DFT results

orthorhombic PdTi martensite; rSCAN; calculated energy band gap: 0.00 eV
AgKMnTe2 (space group I-4m2); hybrid DFT (HSE06); calculated energy band gap: 2.49 eV
cubic Ba<sub>2</sub>MgS<sub>6</sub>U (space group Fm-3m, #225); MGGAC; calculated energy band gap: 0.58 eV
cubic Ca<sub>6</sub>HfS<sub>8</sub> (space group Fm-3m, #225), +3% uniaxial strain along [111], other dimensions held; DFT (PBEsol); calculated energy band gap: 2.10 eV
trigonal Al<sub>4</sub>BGaSb<sub>6</sub> (space group P3m1, #156); HSEsol; calculated energy band gap: 0.22 eV
tetragonal CuFSeSr (space group P4/nmm, #129), +1.5% biaxial strain in the (001) plane, other dimensions held; RS-DDH; calculated energy band gap: 2.45 eV; vs experiment: CuFSeSr (P4/nmm): optical gap = 2.8 eV (at an unstated temperature, by optical transmission, on a film)
CaBF5 (space group Pmn21); hybrid DFT (HSE06); calculated energy band gap: 10.00 eV
cubic CuNi<sub>2</sub>Sn (space group Fm-3m, #225), at 4 GPa; hybrid DFT (HSE06); calculated energy band gap: 0.00 eV
hexagonal Li<sub>4</sub>Zn<sub>3</sub> (space group P6/mmm, #191); rMS-RPBEl; calculated energy band gap: 0.00 eV
monoclinic As<sub>4</sub>Ca<sub>3</sub>Hg<sub>2</sub> (space group C2/m, #12), on the lattice of Ca3Zn2As4; DFT (PBEsol); calculated energy band gap: 0.00 eV
orthorhombic AuCu<sub>8</sub>Pd<sub>5</sub> (space group Amm2, #38); optB88-vdW; calculated energy band gap: 0.00 eV
tetragonal AlAs<sub>4</sub>In<sub>2</sub>Y (space group I4/mmm, #139); hybrid DFT (HSE06); calculated energy band gap: 0.00 eV
rhombohedral Br<sub>3</sub>H<sub>4</sub>NSn (space group R3, #146); rMGGAC; calculated energy band gap: 2.59 eV
tetragonal Ge<sub>4</sub>NiZr (space group P4/mmm, #123), +1% biaxial strain in the (001) plane; DFT (r2SCAN); calculated energy band gap: 0.00 eV
rhombohedral Na<sub>2</sub>O<sub>6</sub>SeZr (space group R-3, #148), +2% biaxial strain in the (0001) plane; M06-HF; calculated energy band gap: 11.10 eV
rhombohedral BaH<sub>3</sub>In<sub>3</sub>Ra<sub>2</sub>Si<sub>3</sub> (space group R3, #146); hybrid DFT (HSE06); calculated energy band gap: 1.03 eV
orthorhombic AlIn<sub>5</sub>P<sub>5</sub>Sb (space group Pmm2, #25); GLLB-SC; calculated energy band gap: 0.81 eV
HfTaNb2Ni4Si8 (space group I4mm), no spin; hybrid DFT (HSE06); calculated energy band gap: 0.00 eV
rhombohedral Be<sub>2</sub>S<sub>3</sub>Te<sub>2</sub>Zn<sub>3</sub> (space group R3m, #160), +1.8% shear strain between [0001] and [1-100]; DD-r2SCANH; calculated energy band gap: 1.94 eV
Mo4GaTe4Se4 (space group F-43m); hybrid DFT (HSE06); calculated energy band gap: 0.00 eV
rhombohedral MgSSeZn (space group R3m, #160), +2% biaxial strain in the (10-10) plane, other dimensions held; HSE06@PBE; calculated energy band gap: 2.73 eV
triclinic Al<sub>3</sub>InP<sub>4</sub>S<sub>12</sub>Se<sub>4</sub> (space group P1, #1); hybrid DFT (HSE06); calculated energy band gap: 3.12 eV
monoclinic CrN<sub>6</sub>Ta<sub>2</sub>W<sub>3</sub> (space group C2/m, #12); DFT (LDA); calculated energy band gap: 0.00 eV
rhombohedral AtCN (space group R3m, #160); HISS+SOC; calculated energy band gap: 4.62 eV